| formula | space group | case | method | calculated E_g [eV] | expt. |
|---|---|---|---|---|---|
| perovskite CsCaH3 | Pm-3m | start: r²SCAN | GW (G₀W₀@r2SCAN) | 5.90 | - |
| monoclinic Ga7 Li7 Mg2 O16 | P2/m, No. 10 | - | HSE06 hybrid DFT | 5.56 | - |
| hexagonal Bi1 Hf4 Hg2 N3 | P6̄m2, No. 187 | - | r2SCAN meta-GGA | 0.00 | - |
| orthorhombic Ba1 Lu2 Te4 | Pnma, No. 62 | - | HSE06 hybrid DFT | 1.33 | - |
| ScAu2Ga | Fm-3m | - | r2SCAN meta-GGA | 0.00 | - |
| orthorhombic Ir2 Si2 Y1 | Pnma, No. 62 | nonmagnetic calculation | r2SCAN meta-GGA | 0.00 | Ir2 Si2 Y1 (P4/nmm): band gap = 0 eV (a metal, no gap) |
| rock-salt GdN | - | - | r2SCAN meta-GGA | 0.00 | GdN (Fm-3m): band gap = 0.95 eV (film, 95 nm, optical absorption) |
| hexagonal Al3 Mo1 | P6₃/mmc, No. 194 | - | r2SCAN meta-GGA | 0.00 | Al3 Mo1 (phase not stated): band gap = 0 eV (metallic, no gap) |
| triclinic B4 O5 S1 | P1, No. 1 | - | DD-r2SCANH | 7.50 | - |
| CuSiBS4 | I-4 | - | r2SCAN+rVV10 | 1.51 | - |
| monoclinic Ca5 Hf4 O16 Sr3 | C2, No. 5 | - | DD-r2SCANH with spin-orbit coupling | 6.87 | - |
| monoclinic Al7 Ga9 O24 | Pm, No. 6 | - | HSE06 hybrid DFT | 5.00 | - |
| cubic Cu4 S4 Ti1 | P4̄3m, No. 215 | - | HSE06 hybrid DFT | 2.47 | - |
| Be4GaAsTe4 | Pmn21 | - | HSE06 hybrid DFT | 2.42 | - |
| orthorhombic Cl1 Hg1 I1 | Pmmn, No. 59 | - | HSE06 hybrid DFT | 1.83 | - |
| orthorhombic Ba1 O5 Si2 | Pmn2₁, No. 31 | - | r2SCAN+rVV10 | 5.46 | - |